Simulation summary

SbTe [P-3m1] / r2SCAN+rVV10 / net magnetic moment μ: 0.00 μB per atom
Sc4Sn3 [I-43d] / r2SCAN / root mean square Fermi velocity: 1.74 10⁵ m/s
Ba(N3)2 [C2/m] / HSE06, of the electrons alone, at long wavelengths / birefringence magnitude: 0.464 / optical index n: 1.617
CuScTe2 [P3m1] / HSE06 / calculated direct band gap: 1.61 eV / calculated density: 5.74 g cm⁻³ / energy above the convex hull of competing phases: 32 meV atom⁻¹
PbYCuS3 [Cmcm] / r2SCAN, of the electrons alone, at long wavelengths / birefringence magnitude: 0.187 / optical index n: 2.950
ordered Sc0.5Al0.5N [P3m1] / r2SCAN / formation energy from the elements: -1.67 eV per atom
CoIrB2 [P-6m2] / r2SCAN / calculated density: 12.18 g cm⁻³ / cohesive energy (E_coh): 6.26 eV per atom / N(EF): 0.199 per eV per atom
HgIF [R3m] / at 0 K, r2SCAN+rVV10 / largest clamped electro-optic coefficient: 33.95 pm/V / maximum n³r (clamped): 307.9 pm/V / maximum clamped electro-optic figure of merit n³r/ε (ε along the field): 20.11 pm/V
K4CuO2I [Ama2] / r2SCAN / net magnetic moment μ: 0.00 μB per atom
PtGeS [P213] / r2SCAN / calculated density: 9.69 g cm⁻³ / energy above the convex hull of competing phases: 18 meV atom⁻¹ / cohesive energy (E_coh): 4.83 eV per atom
LiCd2AsI2 [I-4m2] / HSE06 / calculated direct band gap: 2.12 eV
LiTi4Si4 [C2/m] / r2SCAN / net magnetic moment μ: 0.00 μB per atom
Na4LiMg2AlF12 [R3] / a learned potential, harmonic, on a structure that the potential relaxed and DFT didn't / lowest zone-center optical phonon frequency (MLIP, imaginary shown as negative): 71 cm^-1 / ML-potential frequency of the top Gamma-point phonon excluding the LO shift: 659 cm^-1 / lowest cell-doubling zone-boundary phonon frequency (MLIP, imaginary modes shown as negative): 52 cm^-1 / most negative phonon frequency (MLIP, 0 if no imaginary modes): 0 cm^-1 / highest phonon frequency from a machine-learned interatomic potential: 689 cm^-1 / MLIP-predicted mean phonon wavenumber: 296 cm^-1
SbSI [C2/m] / optB86b-vdW / formation energy from the elements: -0.32 eV per atom [measured: SbSI (phase not stated): formation enthalpy -25.4 kcal/mol (vapour pressure measurement)]
Si2P4O3F2 [C2] / r2SCAN+rVV10 with independent particles and HSE06's gap, at long wavelengths / long-wavelength birefringence in the independent-particle approximation: 0.595 / index of refraction n(λ → ∞) at the independent-particle level: 2.23
CsK2Li3Sb2 [R-3m], temperature: 300 / Boltzmann equation in PET-MAD, on a structure that the potential relaxed and DFT didn't / proportion of lattice thermal conductivity due to interband phonon tunnelling at 300 K (Boltzmann transport, machine-learned interatomic potential): 12 % / fraction of the scattering of heat-carrying phonons arising from four-phonon (4ph) processes at 300 K in a Boltzmann transport calculation with a machine learning interatomic potential (MLIP): 11 % / phonon mean-free-path at a normalised accumulated thermal conductivity of 0.5 at 300 K (Peierls–Boltzmann equation, ML interatomic potential): 3.2 nm
Ba2AlNbO6 [Fm-3m], temperature: 600, bands: hse06, carriers: electrons, doping: 21 / AMSET (r2SCAN's bands fitted to HSE06's, with spin-orbit coupling) / μe (AMSET, 600 K): 4 cm²/(V s) / AMSET electron mobility along the second-best axis at 600 K: 4 cm²/(V s) / POP share of the total electron scattering rate at 600 K (pure crystal): 98 % / Fröhlich scattering rate for electrons in the pristine material at 600 K: 342.0 per ps / carrier mobility at 600 K for n-type doping of 10²¹ cm⁻³ (AMSET): 14 cm²/(V s) / n-type conductivity calculated with AMSET at 600 K and a carrier density of 10²¹ cm⁻³: 2232 S/cm
Ra2LuPaO6 [Fm-3m] / HSE06 / calculated direct band gap: 5.43 eV
AgPbBr3 [R3c] / r2SCAN+rVV10 / calculated density: 5.92 g cm⁻³ / energy above the convex hull of competing phases: 36 meV atom⁻¹ / cohesive energy (E_coh): 2.91 eV per atom
Y2SiCl2 [R-3m], temperature: 600, bands: hse06, carriers: electrons, doping: 20 / AMSET (r2SCAN's bands fitted to HSE06's, with spin-orbit coupling) / Seebeck coefficient at 600 K and an electron concentration of 10²⁰ cm⁻³ (AMSET): -268 μV/K / AMSET-calculated power factor (PF) at 600 K, maximised over electron concentration: 124.0 μW/(cm K²) / maximum n-type thermoelectric figure of merit at 600 K for an assumed κL: 2.10
KBCl4 [Pnma] / HSE06 / calculated direct band gap: 7.16 eV
Cu2W2O6Se [Fd-3m] / r2SCAN / formation energy from the elements: -1.60 eV per atom
fresnoite-type Na2VO(P2O7) / r2SCAN+U / mean atomic volume: 12.8 A^3/atom [measured: Na2VO(P2O7) (P21/c): volume 12.26 Å³/atom (diffraction)]
HgInGaSe2 [Pmn21] / r2SCAN+rVV10 / mean atomic volume: 28.2 A^3/atom
La3Si3F2 [Amm2] / r2SCAN+rVV10 / calculated density: 5.40 g cm⁻³ / cohesive energy (E_coh): 5.65 eV per atom / N(EF): 0.242 per eV per atom
ScZrBe2C2 [P-6m2] / r2SCAN / formation energy from the elements: -0.61 eV per atom
BaPb2P2 [R-3m], species: O2 / r2SCAN / energy release (−ΔE) on reactive uptake of O2: 7.97 eV per molecule / first-step gravimetric O2 capacity: 4.6 %
ZnGa2ZrN4 [R3m] / r2SCAN+rVV10 / calculated density: 6.21 g cm⁻³ / energy above the convex hull of competing phases: 20 meV atom⁻¹ / cohesive energy (E_coh): 5.04 eV per atom
Li2MgF4 [Pbam] / r2SCAN / ε∞: 1.93 / minimum optical vibrational frequency: 41 cm^-1 / highest zone-centre vibrational frequency including the LO shift: 652 cm^-1 / Pekar factor 1/ε∞ − 1/ε_0: 0.380
LiICl2 [R-3m] / r2SCAN+rVV10 with independent particles and HSE06's gap, where absorption reaches 1 per μm (remark: by direct transitions alone, 1.13 eV above the indirect gap) / absorption onset (α = 1 μm⁻¹): 2.85 eV
Cr2UO6 [P-31m] / r2SCAN+U / calculated density: 7.25 g cm⁻³ / energy above the convex hull of competing phases: -21 meV atom⁻¹ [measured: Cr2UO6 (phase not stated): density 7.31 g/cm³ (calculated from X-ray cell, powder X-ray diffraction)]
RbNbOI4 [C2] / optB86b-vdW / calculated electronic band gap: 0.69 eV